When ZnRh$_2$In in #225 is calculated with r²SCAN, the atomic volume is 14.9 Å3/atom.

When CO2 in Pa-3 is calculated with HSE06+D3, the softest optical mode frequency at q = 0 (negative if unstable) is 58.56 cm⁻¹.

When Cs$_2$KMoBrF$_5$ in #107 is calculated with GGA-PBEsol, the atomic volume is 23.3 Å3/atom.

We ran HSE06+BSE on wurtzite BeS in P63mc (at 16 GPa) and found that its binding energy E$_b$ of the lowest-energy direct exciton is 0.395 eV and its n$_{BSE}$(589 nm) is 2.533.

We ran LDA on C40 CrSi2 in P6222 (-3% biaxial strain in the (0001) plane) and found that its softest optical mode frequency at q = 0 (negative if unstable) is 216.6 cm⁻¹.

When HfZr$_2$Cu in #123 ((001) in-plane biaxial strain of -0.8%) is calculated with LDA, the atomic volume is 18.6 Å3/atom.

We ran PET-OMAD-S (machine-learned potential) on In$_4$N$_2$PAs in #82 ((001) in-plane biaxial strain of +3%) and found that its E(ε) − E(0) is 10.13 meV atom⁻¹ and its average in-plane stress (σ$_{xx}$ + σ$_{yy}$)/2 (tensile > 0) is 2.622 GPa.

When AlSn3Cu2 in Fmm2 is calculated with HSE, the atomic volume is 19.5 Å3/atom.

When NbIrSn in F-43m (+0.8% biaxial strain in the (001) plane) is calculated with r²SCAN, the atomic volume is 20.1 Å3/atom.

When ZrIrGe in #189 is calculated with GGA-PBEsol, the elastic stiffness coefficient c$_{33}$ is 325.0 GPa, the elastic stiffness coefficient c$_{44}$ is 101.4 GPa, the VRH Poisson's ratio is 0.292, the longitudinal wave velocity of the polycrystalline aggregate is 5.370 km s⁻¹, the transverse wave speed c$_T$ in a polycrystalline solid is 2.910 km s⁻¹ and the elastic-constant Debye temperature T$_D$ is 380.6 K. In experiments on ZrIrGe (Pnma), the Debye temperature is 374 K (polycrystal, calorimetric, T^3 term of low-temperature specific heat).

When Mg$_3$HfTi$_2$Zr$_3$Pd$_3$ in #35 is calculated with PET-OMat-S (machine-learned potential), the atomic volume is 19.4 Å3/atom.

We ran PET-OMAD-S (machine-learned potential) on ordered PdTe$_{0.25}$Se$_{1.75}$ in #156 and found that its atomic volume is 19.7 Å3/atom.

We ran r2SCAN+D3(BJ)-ATM on Hf$_3$S$_3$Se$_2$Te in #156 ((0001) biaxial strain, ε$_∥$ = +2.25%, ε$_⊥$ = 0) (remark: doubtful: the gap is so narrow that the bands may be crossed or inverted) and found that its calculated lowest direct band-gap energy E$_{dir}$ is 0.491 eV.

When NbIr$_5$ in #65 is calculated with HSE12s, the calculated band gap E$_g$ is 0.00 eV.

We ran GGA-PBEsol on Li$_2$SOH$_2$ in #31 and found that its calculated lowest direct band-gap energy E$_{dir}$ is 3.119 eV.

We ran GGA-PBEsol on SrMgGa$_2$ in #225 and found that its E$_{form}$ is -0.28 eV atom⁻¹.